{"compound": "Sr2CuO2Cl", "space_group": "R-3m", "method": "HSEsol", "calculated energy gap [eV]": 4.2}
{"compound": "orthorhombic SrCaSi", "space_group": "Pnma", "method": "r2SCAN", "ρ [g/cc]": 2.85, "energy relative to competing phases [meV per atom]": -19, "E_coh [eV atom⁻¹]": 3.40}
{"compound": "Mg3CdO4", "space_group": "Pmn21", "system": "(100) surface", "method": "r2SCAN+rVV10", "E_surf [J m⁻²]": 1.5}
{"compound": "(01-12)-oriented rhombohedral Fe3ZnC surface", "space_group": "R-3m", "method": "r2SCAN", "work function Φ [eV]": 4.3}
{"compound": "rhombohedral Ge5S6", "space_group": "R-3m", "method": "r2SCAN+D4", "compression modulus [GPa]": 31}
{"compound": "hexagonal Y7Pt3", "space_group": "P63mc", "method": "r2SCAN", "magnetic moment per atom [μB per atom]": 0.3}
{"compound": "Mn6Si2B", "space_group": "P-62m", "system": "(10-10) surface", "method": "r2SCAN", "E_surf [J m⁻²]": 2.1}
{"compound": "trigonal In2Se (diindium selenide)", "space_group": "P-3m1", "method": "Boltzmann equation in r2SCAN+rVV10", "mean phonon Γ/ω at room temperature (r2SCAN BTE) [%]": 6.01}
{"compound": "Rh4Zn3Sb", "space_group": "I4/mmm", "system": "(114) surface", "method": "r2SCAN", "work function Φ [eV]": 4.7}
{"compound": "Y4GeSe3", "space_group": "I4/mmm", "method": "r2SCAN", "cell volume per atom [Å^3/atom]": 24}
{"compound": "rhombohedral CdAlBiTe", "space_group": "R3m", "method": "Boltzmann equation in r2SCAN", "r2SCAN Boltzmann-transport lattice thermal conductivity anisotropy (highest/lowest direction) at room temperature": 1.15, "minimum over directions of the lattice thermal conductivity κl at room temperature from r2SCAN Boltzmann transport [W/m·K]": 6.11, "mean relative phonon linewidth at room temperature (r2SCAN) [%]": 1.1, "mean κ_lat at room temperature obtained by solving the phonon Boltzmann equation with r2SCAN force constants [W/m·K]": 6.73}
{"compound": "LuAsO4", "space_group": "I41/amd", "method": "r2SCAN", "compression modulus [GPa]": 151}
{"compound": "cubic Ca8N5", "space_group": "F-43m", "method": "r2SCAN", "formation energy [eV atom⁻¹]": -0.9}
{"compound": "Ti2InN", "space_group": "P63/mmc", "method": "Meep, on r2SCAN+rVV10", "365 nm extinction ratio as a wire-grid polarizer [dB]": 25.0, "TM transmittance of the wire-grid polarizer at 365 nm [%]": 65}
{"compound": "triclinic Co3Cr4(PO4)6", "space_group": "P-1", "method": "HSE06", "calculated Eg^dir [eV]": 3.98}
{"compound": "NaPd6PuO8", "space_group": "Pm-3", "method": "r2SCAN, with independent particles", "film extinction coefficient at 193 nm": 1.46, "n_film(193 nm)": 1.86}
{"compound": "half-Heusler VCoSb", "method": "r2SCAN", "ratio of the second-largest to the largest principal plasma energy": 1, "planar-surface αs [%]": 53, "T_vis (daylight, 10 nm thick film) [%]": 22, "localized surface plasmon resonance quality factor −ε1/ε2 at 633 nm": 0.00, "optical reflectance for 633 nm light [%]": 48, "difference in %R between polarizations (λ = 633 nm) [points]": 0}
{"compound": "tetragonal Nb3Si", "method": "r2SCAN", "G-modulus [GPa]": 78, "tensile modulus [GPa]": 205}
{"compound": "tetragonal RbBa2Bi2O7", "space_group": "I4/mmm", "method": "G0W0@r2SCAN", "band narrowing at EF from r2SCAN to G0W0 [%]": -11, "occupied band width W_occ (G0W0 starting from r²SCAN) [eV]": 6.42, "Fermi-level renormalisation factor Z from single-shot GW on r²SCAN": 0.631}
{"compound": "orthorhombic Ca2PrRh", "space_group": "Pnma", "method": "r2SCAN", "energy width of the hyperbolic regime [eV]": 0.00, "C* (CIE L*C*h)": 1, "color coordinate L*": 78, "a*": 1, "CIELAB yellow-blue coordinate b*": 1, "lowest plasma energy ħω_p over all polarisations [eV]": 1.45}
{"compound": "rhombohedral KOsF6 (potassium hexafluoroosmate(V))", "space_group": "R-3", "system": "(10-10)-oriented surface", "method": "r2SCAN", "E_surf [J m⁻²]": 0.1}
{"compound": "tetragonal In3AlP4", "space_group": "I-42m", "method": "r2SCAN with spin-orbit coupling", "r2SCAN+SOC band gap [eV]": 1.64, "experimental value": "In3AlP4 (alloy, P63mc): band gap = 2.05 eV (nanostructure, 300 K, cathodoluminescence)"}
{"compound": "(110)-oriented tetragonal MgSnP2 surface", "space_group": "I-42d", "method": "r2SCAN+rVV10", "E_surf [J m⁻²]": 0.9}
{"compound": "orthorhombic SrGa2B2O7", "space_group": "Cmcm", "method": "r2SCAN", "magnetic moment per atom [μB per atom]": 0.0}
{"compound": "La3AlO6", "space_group": "Cmc21", "method": "HSE06", "calculated Eg^dir [eV]": 5.85, "calculated E_gap with SO coupling [eV]": 5.79}
{"compound": "cubic Pr12MgNi6", "space_group": "Im-3", "method": "r2SCAN", "compression modulus [GPa]": 43}
{"compound": "CrB-type scandium monosilicide", "space_group": "Cmcm", "method": "r2SCAN", "ρ [g/cc]": 3.35, "energy relative to competing phases [meV per atom]": -78, "DOS at the Fermi level [per eV per atom]": 0.48, "experimental value": "density = 3.36 g/cm³ (CrB type)"}
{"compound": "Sr2Ge3O8", "space_group": "C2/m", "method": "r2SCAN+rVV10", "ρ [g/cc]": 5.32, "energy relative to competing phases [meV per atom]": 40, "E_coh [eV atom⁻¹]": 5.37}
{"compound": "Pd7Au5", "space_group": "C2/m", "method": "r2SCAN+rVV10", "calculated energy gap [eV]": 0.0}
{"compound": "tetragonal strontium acetylide", "space_group": "I4/mmm", "method": "HSE06", "calculated energy gap [eV]": 3.0}
{"compound": "Sr3Nb4O12", "space_group": "Im-3m", "system": "bands: r2scan, kelvin: 600", "method": "r2SCAN+DMFT on the frontier bands at 600 K, paramagnetic", "band gap in the paramagnetic state (frontier-band DMFT) [eV]": 0.0, "mass enhancement from frontier-band DMFT": 1.2}
{"compound": "orthorhombic SrTa2O6 (strontium metatantalate)", "space_group": "Pbcn", "method": "HSE06", "BTE-calculated κ_latt in the direction of easiest heat flow at room temperature (DFT-HSE06) [W/m·K]": 5.15}